DFT results

Experiment gives V2O3 (R-3c) an ordered moment of 1.2 μB (for V). According to DFT (PBEsol), corundum-type V2O3 has a D(E) averaged from about 0.4 eV below to about 0.4 eV above EF of 0.513 states/eV per atom, a DOS spin polarization near EF of 22.55 % and a maximum local spin moment of 0.866 Bohr magnetons. According to HSE06 hybrid DFT, La3AuAl3 in C2/m, no. 12 has a D(E) averaged from about 0.4 eV below to about 0.4 eV above EF of 0.499 states/eV per atom. At the DFT (PBEsol) level, Ti2Sb2TeSe in Imm2, no. 44 shows a D(E) averaged from about 0.4 eV below to about 0.4 eV above EF of 0.321 states/eV per atom and a mixing energy relative to TiSbTe and TiSbSe in the Immm structure of 18.74 meV atom⁻¹. Experimentally, USbTe (P4/nmm) has an ordered moment of 1.93 μB (tetragonal P4/nmm, single crystal, for U, magnetization). According to DFT (PBEsol), USbTe in P4/nmm, no. 129 has a D(E) averaged from about 0.4 eV below to about 0.4 eV above EF of 2.159 states/eV per atom, a DOS spin polarization near EF of 86.17 % and a maximum local spin moment of 2.298 Bohr magnetons.